With PET-OMAD-S (machine-learned potential), we obtain for MgCdSSe [P3m1] (at 3 GPa) a volume of 24 Å³ per atom.
With PBEsol+D3(BJ), we obtain for In₂AlBN₄ [I4̄] a volume of 11 Å³ per atom.
Calculations on SrAgSi₃ [I4mm] (+2.4% biaxial strain in the (110) plane) with DFT-HSE06 (remark: without LO-TO splitting) yield a highest zone-center phonon of 345 cm⁻¹.
Calculations on In₃AuO₆ [P1̄] with r²SCAN+D3(BJ) yield a mean electronic relative permittivity of 5.437 and a long-wavelength refractive index (mean over directions) of 2.332.
Calculations on Y₂ZnSi₂ [Immm] with r²SCAN+D3(BJ)-ATM yield a density of states within about 0.2 eV of the Fermi level of 0.627 states/eV per atom.
With mTASK, we obtain for Na₂YBiTeSe₃ [Pm] an electron effective mass of 0.34 electron masses.
Calculations on Cd₂Si₂AsN₃ [C2] with DFT-PBEsol (remark: doubtful: the gap is so narrow that the bands may be inverted) yield an electron effective mass of 0.15 electron masses.
Experimentally, RhSn (P213) has a volume of 16.90 Å³/atom (diffraction). Calculations on RhSn [P6₃/mmc] with SCAN yield a volume of 19 Å³ per atom.
Calculations on ordered Sn₀.₅Si₀.₅O₂ [Cmmm] (at 15 GPa) with DFT-r2SCAN yield a longest distance from O to its first shell of neighbours of 2.245 Å and a change in volume of -5.025 %.
Calculations on Al₂B₆N₅P₃ [P3m1] with DFT-r2SCAN (remark: doubtful) yield an electron effective mass of 0.65 electron masses.
With PET-OMat-S (machine-learned potential), we obtain for CoPdNi₂ [R3m] a bulk modulus of 188 GPa.
With r²SCAN+rVV10, we obtain for Pb2GeSn [R-3m] a density of states within about 0.4 eV of the Fermi level of 0.194 states/eV per atom.